compound  symmetry  case  theory  remark  highest-frequency Γ mode without LO–TO splitting [cm⁻¹]  experiment
IrNiGe2  P2_1/m, No. 11  -  PET-OMat-S (machine-learned potential)  without LO-TO splitting  262  -
Ba3O2Te  I4/mmm, No. 139  -  PBEsol  without LO-TO splitting  331  -
ordered Mg0.5Zn0.5GeO3  R3, No. 146  -  PBEsol  without LO-TO splitting  680  -
MgCaAl4O8  F-43m, No. 216  -  MACE-MPA-0 (machine-learned potential)  without LO-TO splitting  795  -
sulvanite-type copper tantalum telluride  -  -  PBE  without LO-TO splitting  217  -
Ta2NbC3  Immm, No. 71  -  PET-OMAD-S (machine-learned potential)  without LO-TO splitting  652  -
SnSe  -  sheet  PET-MAD-S 1.6 (machine-learned potential)  without LO-TO splitting  231  -
Li2CdGeSe4  I-42m, No. 121  -  PBE  without LO-TO splitting  341  -
Sn2TeS  P4/mmm  -  PBEsol  without LO-TO splitting  111  -
C15 Au2Na  -  on the lattice of Au2Bi  PBE  without LO-TO splitting  166  -
calcite-type scandium borate  -  -  PBEsol  without LO-TO splitting  1216  -
Y2TaNbO8  P2  -  SevenNet-0 (machine-learned potential)  without LO-TO splitting  774  -
Sr3Zr2RuO9  P4/mmm, No. 123  -  MACE-MPA-0 (machine-learned potential)  without LO-TO splitting  758  -
Au2Bi  Fd-3m, No. 227  -  MACE-MPA-0 (machine-learned potential)  without LO-TO splitting  156  -
In4NPAs2  P-42m  -  GFN1-xTB (tight binding)  without LO-TO splitting  376  -
zirconium nitride  P6_3/mmc, No. 194  -1.5% biaxial strain in the (0001) plane  PET-OMAD-S (machine-learned potential)  without LO-TO splitting  631  -
ordered Sn0.125Si0.375Ge0.5  P-43m, No. 215  -2% biaxial strain in the (001) plane  MACE-MPA-0 (machine-learned potential)  without LO-TO splitting  316  -
ordered Mg0.5Cd0.5S0.75Se0.25  Cmmm, No. 65  +2% biaxial strain in the (010) plane, other dimensions held  PBE  without LO-TO splitting  266  -
CdCl2-type nickel(II) chloride  -  -  r2SCAN+rVV10  without LO-TO splitting  277  -
LaPd5  P6/mmm  -  PET-OMAD-S (machine-learned potential)  without LO-TO splitting  256  -
VWO5  Cc  -  SevenNet-l3i5 (machine-learned potential)  without LO-TO splitting  948  -
cuprite (copper(I) oxide)  -  -  PBE+U  without LO-TO splitting  589  highest zone-centre phonon = 605 cm⁻¹ (cuprite, single crystal, infrared reflectance with Kramers-Kronig transformation)
GeSSe  -  sheet  PBE  without LO-TO splitting  353  -
Hg2SSe  R-3m  -  PBE  without LO-TO splitting  171  -
MgAgAs-type TiPtGe  -  -  PBE  without LO-TO splitting  235  -
ordered In0.25Ga0.75Se  P3m1, No. 156  -  PBE+D3(BJ)  without LO-TO splitting  297  -
ordered ZnSe0.5Te0.5  R3m, No. 160  +1.5% biaxial strain in the (0001) plane, other dimensions held  PET-OMat-S (machine-learned potential)  without LO-TO splitting  191  -
ordered Hg0.5Zn0.5Se0.5Te0.5  R3m, No. 160  -  Stillinger-Weber (force field)  without LO-TO splitting  291  -
LiNa2CuS2  P-6m2  -  PBEsol  without LO-TO splitting  510  -
HfSn2SiO8  Cmmm, No. 65  -1.5% biaxial strain in the (001) plane  PBEsol  without LO-TO splitting  832  -
AlGa  P4/mmm  at 8 GPa  rVV10  without LO-TO splitting  276  -
NbV2WSi8  Pmmm  -  PET-OMat-S (machine-learned potential)  without LO-TO splitting  411  -